First-principles data

When MgSbSe2I [C2/m] (-1.6% uniaxial strain along [100]) is calculated with LMBJ, the calculated smallest direct gap is 1.670 eV. When RbCl2 [I4/mmm] is calculated with GW (G₀W₀@r2SCAN), the calculated smallest direct gap is 6.124 eV. We ran HSE on CaSc2ZrO6 [R3] and found that its calculated smallest direct gap is 6.209 eV. When Cd3 Se1 Te2 [P6_3mc, No. 186] is calculated with HSE, the calculated smallest direct gap is 1.141 eV. We ran r2SCANh on Ge1 Mg1 O3 [C2/m, No. 12] and found that its calculated smallest direct gap is 4.594 eV. Measurements on Ge1 Mg1 O3 (Pbca) find an optical gap of 5.68 eV (polycrystal, 295 K, diffuse reflectance). We ran GGA-PBEsol on CdZnSSe [Pmm2] and found that its calculated smallest direct gap is 0.884 eV. In experiments on Cd0.5Zn0.5S0.5Se0.5 (wurtzite, P63mc), the band gap is 2.45 eV (film, 300 K, optical transmission). When Ge1 O4 Ti1 [Cmmm, No. 65] is calculated with HSE, the calculated smallest direct gap is 2.873 eV. When K2BaTa2O7 [I4/mmm] is calculated with HSE03, the calculated smallest direct gap is 3.583 eV.